Simulation summary

crystal	space group	system	functional	remark	calculated E_g [eV]	expt.
Pt2S5SeTi	#8	uniaxially strained by -0.75% along [100]	mBEEF	-	0.87	-
Cu3SbTe4	I-42m	-	HSE	-	0.00	-
HfTi2SnS8	P3m1	-	B3PW91	-	1.54	-
AlNiPtTi	#216	-	HSE	-	0.00	-
mitrofanovite Pt3Te4	R-3m	at 2 GPa	r²SCAN	-	0.00	Pt3Te4 (trigonal layered mitrofanovite, R-3m) at ambient pressure: band gap = 0 eV (metallic, no gap)
ZrTiGe2O8	I-4	-	optB86b-vdW	-	2.70	-
SeSnTeZn	#186	-	LDA	-	0.19	-
AgAuBr5	#12	-	vdW-DF-cx	doubtful: it relaxed to a cell whose proportions differ from the given one's by over 8%	0.00	-
La3TaS7	Cmcm	+1% biaxial strain in the (001) plane	HSE	-	2.00	-
Al2As5Ga3	#44	-	LDA	-	0.84	Al0.40Ga0.60As (alloy, F-43m): band gap = 1.92 eV (film, 296 K, band-edge photoluminescence peak energy, composition by AES)
white tin (tin)	-	uniaxially strained by +2.4% along [001], zero transverse strain	WC	-	0.00	unstrained Sn (I41/amd): band gap = 0 eV (a metal, no gap)
CoGaHf4	#124	-	PBEsol+DMFT	-	0.00	-
Al5NiTi4	#123	-	r²SCAN	-	0.00	-
Ga3O14SbSi2Sr3	#150	-	HSE	-	5.47	-
Mo2Se8TaV	#156	uniaxially strained by -0.75% along [11-20]	HSE	-	0.00	-
C4FeO4	#72	uniaxially strained by +1% along [100]	HSE	-	3.07	-
O8TiZr3	#121	-	revM06	-	7.39	-
GeC	P63/mmc	-	GFN1-xTB (tight binding)	doubtful: it relaxed to a cell whose proportions differ from the given one's by over 8%	1.80	-
CaGeSe4SnSr	#1	-	HSE	doubtful: the cells may differ in a second way, such as a distortion that only some of them made, so their differences needn't come from the stated change	2.06	-
AgO7S2Ta	#63	biaxially strained by -1.6% in the (100) plane	LAK	-	2.66	-
BaHO2V	#123	fixed SrVO2H cell	HSE	-	2.14	-
body-centered cubic silver	-	uniaxially strained by +2.4% along [001]	HSE12s	-	0.00	unstrained Ag (Fm-3m): band gap = 0 eV (a metal, no gap)
Cu3N (copper nitride)	#221	-	HSE	-	0.91	optical gap = 1.92 eV (anti-ReO3, UV-vis absorption)
Li3In2	R-3m	-0.5% biaxial strain in the (0001) plane	LAK	-	0.00	-